We ran LAK on alpha-bismuth selenide and found that its bulk modulus is 27 GPa. Experiment gives it a bulk modulus of 53 GPa (rhombohedral tetradymite, 300 K, high-pressure powder XRD).
We ran PBE0 on Na7Co2O6 (C2/c) and found that its lattice constant a is 14.522 Å, its lattice constant b is 5.777 Å, its lattice constant c is 10.596 Å and its cell angle β is 105.04 degrees.
We ran r2SCAN meta-GGA on LuRh2 Laves phase and found that its lattice constant a is 7.415 Å. Experimentally, it has a = 7.404 Å (C15).
When CdI2-type titanium dichloride (P-3m1) is calculated with HSE06 hybrid DFT, the lattice constant a is 3.700 Å and the lattice constant c is 6.765 Å. In experiments on it, a = 3.561, c = 5.875 Å.
When LiSrBO3 (P2_1/c) is calculated with revPBE+D3, the formation energy is -2.67 eV/atom.
When α-gallium nitride is calculated with HSEsol, the elastic constant C33 is 420 GPa, the elastic constant C44 is 102 GPa and the elastic constant C66 is 120 GPa. Measurements on it find a C33 of 390 GPa (wurtzite, 298 K), a C44 of 101 GPa (wurtzite) and a C66 of 123 GPa (give or take 10).
When A15 Nb3Pb is calculated with BLYP, the formation energy is 0.20 eV/atom. As measured, it has a formation enthalpy of -41.6 kJ/mol (high-temperature direct synthesis calorimetry).
We ran DFT-LDA on NaVSi2O6 pyroxene and found that its formation energy is -2.84 eV/atom.
When tetragonal lanthanum dicarbide (I4/mmm) is calculated with MS2, the volume is 16.8 Å³/atom. In experiments on it, the volume is 16.95 Å³/atom (diffraction).
We ran r²SCAN+rVV10 on K2Mg(CO3)2 (potassium magnesium carbonate) (R-3m) and found that its isotropic shear modulus is 26.6 GPa, its isotropic Young's modulus is 70.7 GPa, its isotropic Poisson's ratio is 0.331, its elastic constant C11 is 191 GPa, its elastic constant C12 is 59.1 GPa and its elastic constant C13 is 36.1 GPa.
When SeO2 (P42/mbc) is calculated with PBE+D3, the formation energy is -0.72 eV/atom. In experiments on it, the formation enthalpy is -230 kJ/mol (298 K).
When tetragonal bismuth oxyiodide (P4/nmm) is calculated with DFT-LDA, the highest phonon at Γ with LO-TO splitting is 490 cm⁻¹.
We ran PBE+U on half-Heusler HoNiSb and found that its lattice constant a is 6.353 Å. As measured, it has a = 6.29 Å (diffraction).
When m-hafnium oxide is calculated with r²SCAN+D3, the formation energy is -3.84 eV/atom. In the lab, it shows a formation enthalpy of -1145 kJ/mol (298 K, Barin thermochemical tables).
We ran rVV10 on CuAs2O4 (P42/mbc) and found that its formation energy is -1.09 eV/atom.
When rutile-type manganese(II) fluoride is calculated with DFT (PBE), the longitudinal speed of sound is 5.62 km/s, the transverse speed of sound is 2.67 km/s and the Debye temperature is 366 K. Experimentally, MnF2 (P42/mnm) has a longitudinal speed of sound of 5.742 km/s (rutile, 293 K, Hill average of single-crystal constants, pulse ultrasonic), a transverse speed of sound of 2.76 km/s (rutile, polycrystal) and a Debye temperature of 393 K (from elastic constants).